Within DFT-PBEsol, TaW3C2N2 (Pmm2) (-1% biaxial strain in the (001) plane) is found to have a cell volume per atom of 10.2 Å3/atom.

nickeline (NiAs) (P63/mmc) (-1% biaxial strain in the (0001) plane) was studied in DFT-PBEsol, where its cell volume per atom equals 13.8 Å3/atom. As measured, unstrained NiAs (P63/mmc) has a volume of 14.07 Å³/atom (diffraction).

Sb (Im-3m) was studied in PET-OMat-S (machine-learned potential), where its cell volume per atom equals 27.3 Å3/atom. Experimentally, Sb (R-3m) has a volume of 30.21 Å³/atom (299 K, diffraction).

Within DFT-PBE, NaLiI6O16 (P-4) is found to have a cell volume per atom of 16.4 Å3/atom.

Within DFT-r2SCAN, PtSn4-type Sn4Ir is found to have a cell volume per atom of 23.2 Å3/atom. As measured, Sn4Ir (I41/acd) has a volume of 22.66 Å³/atom (diffraction).

cubic LaAlO3 (Pm-3m) (at 12 GPa) was studied in PBE+D4+SOC, where its cell volume per atom equals 10.3 Å3/atom. In experiments on LaAlO3 (Pm-3m) at ambient pressure, the volume is 11.08 Å³/atom (diffraction).

GaNiV2N (#123) was studied in DFT-PBEsol, where its cell volume per atom equals 11.3 Å3/atom.

AlZr6Sb (#12) (+1% (001) biaxial strain) was studied in DFT-PBEsol, where its cell volume per atom equals 21.3 Å3/atom.

Within revPBE, MoSi2 (#225) is found to have a cell volume per atom of 17.0 Å3/atom. Experimentally, MoSi2 (I4/mmm) has a volume of 13.42 Å³/atom (diffraction).

CdCsAs3O6 (#146) was studied in DFT-PBEsol, where its cell volume per atom equals 19.9 Å3/atom.

Within DFT-PBE, Sn2SrCaO6 (#225) is found to have a cell volume per atom of 13.6 Å3/atom.

Within SevenNet-0 (machine-learned potential), simple cubic Sn is found to have a cell volume per atom of 29.5 Å3/atom. Experimentally, Sn (I41/amd) has a volume of 27.05 Å³/atom (diffraction).